With r²SCAN+D3(BJ), we obtain for a substitutional arsenic impurity at the selenium site (site 3 of 4) in 4H(a)-TaSe$_{2}$ (1/24 substitution) a substitutional energy of 1.64 eV. Calculations on a substitutional nickel impurity at the palladium site in monoclinic Sc$_{3}$Pd$_{2}$Zn$_{7}$ (C2/m, No. 12) (1/6 substitution) with PBEsol yield a density of states within about 0.4 eV of the Fermi energy of 0.770 states/eV per atom. With PBEsol, we obtain for monoclinic LaCrOSe$_{2}$ (C2/m, No. 12) a calculated band gap E$_{g}$ of 0.00 eV. With r2SCAN, we obtain for the (100) surface of tetragonal Y$_{2}$Pt$_{2}$Bi (P4/mbm, No. 127) (slab thickness = 11.8 Å) a work function φ of 3.40 eV. Calculations on the (11-20) surface of NiPtBi2 (P-3m1) (6.4 Å film) with MACE-MPA-0 (machine-learned potential) yield a surface energy σ of 0.68 J/m^2. Calculations on the (11-20) surface of trigonal CoCuIn$_{3}$ (P3m1, No. 156) (slab thickness = 8.8 Å) with vdW-DF3-opt1 yield a calculated band gap E$_{g}$ of 0.00 eV. Calculations on MoRu3 (Cmcm) with HSE06 yield a calculated band gap E$_{g}$ of 0.00 eV. Calculations on ZrRhCuSi2 (I-4m2) with r²SCAN+D3(BJ)-ATM+SOC yield a density of states within about 0.4 eV of the Fermi energy of 0.451 states/eV per atom. With HSE06, we obtain for the (110) surface of cubic TaMn$_{2}$Si (Fm-3m, No. 225) (slab thickness = 4.1 Å) (remark: doubtful: it includes the strain energy of another functional's geometry) a surface energy σ of 1.35 J/m^2. In the lab, RuLaBa2O6 (P-1) shows an ordered moment of 1.96 μB (powder, for Ru, neutron diffraction). With ωB97X, we obtain for RuLaBa₂O₆ (R3̄) (remark: not the ground state) a calculated largest energy gap near the Fermi level of 7.410 eV, a calculated HOMO-LUMO energy gap ΔE$_{HL}$ of 7.410 eV and a maximum spin magnetic moment on a single atom of 2.274 Bohr magnetons. Calculations on cubic Ir$_{3}$Rh (Pm-3m, No. 221) with HSE06 (remark: doubtful) yield an average Fermi velocity of 6.898 10⁵ m/s. Calculations on neutral yttrium on the scandium site in cubic YScPd$_{2}$ (Fm-3m, No. 225) (32-site supercell) with LDA yield a density of states within about 0.4 eV of the Fermi energy of 0.702 states/eV per atom.